DFT results

crystal; space group; theory; mean atomic volume [Å3/atom]; experiment
Re2CrMoO12; I4/mmm; PBE; 13; -
ordered Mg0.5Zn0.5Se; P3m1; PET-OMAD-S (machine-learned potential); 24; -
Ni6Cd2HgPb3; P-6m2; PBE; 18; -
Cd4Te3S; P-43m; PET-OMAD-S+D3(BJ) (machine-learned potential); 31; -
ordered InAs0.5Sb0.5; R3m; PBEsol; 31; -
PtAl3; Pm-3m; PBE; 15; -
Ti2SnO6; C222; SevenNet-0 (machine-learned potential); 21; -
Cd4ZnS3Se2; Cm; r2SCAN; 25; -
ZrTaC2; R-3m; PBEsol; 12; -
InGaAlP3; P3m1; PET-OMat-S (machine-learned potential); 23; -
Pd12Zr2GeSi3; P-6; PBE; 15; -
Al4B4AsP5Sb2; P1; SevenNet-0 (machine-learned potential); 18; -
NbW2; Fmmm; PBE; 17; -
Sn2PbSi5; Pm; SevenNet-l3i5 (machine-learned potential); 27; -
MgIn; P4/mmm; PBE; 23; volume 23.03 Å³/atom (diffraction)
LaFe2Ge2; I4/mmm; PBEsol; 17; -
Ru2PtCoAl2; P4mm; PBE; 14; -
ordered Sn0.5Si0.4Ge0.1; R3m; PET-OMat-S (machine-learned potential); 28; -
Rb2LiInCl6; R-3m; r2SCAN; 27; -
diamond cubic Si; Fd-3m; PBE; 20; volume 20.02 Å³/atom (diffraction)
LiAg2; P-3m1; SCAN; 16; -
InMo; Pm-3m; PBEsol; 17; -
Ti2Sn; P6_3/mmc; PET-OMAD-S (machine-learned potential); 18; volume 17.81 Å³/atom (diffraction)
Zn3CdS3Se; Cm; PET-OMAD-S (machine-learned potential); 21; -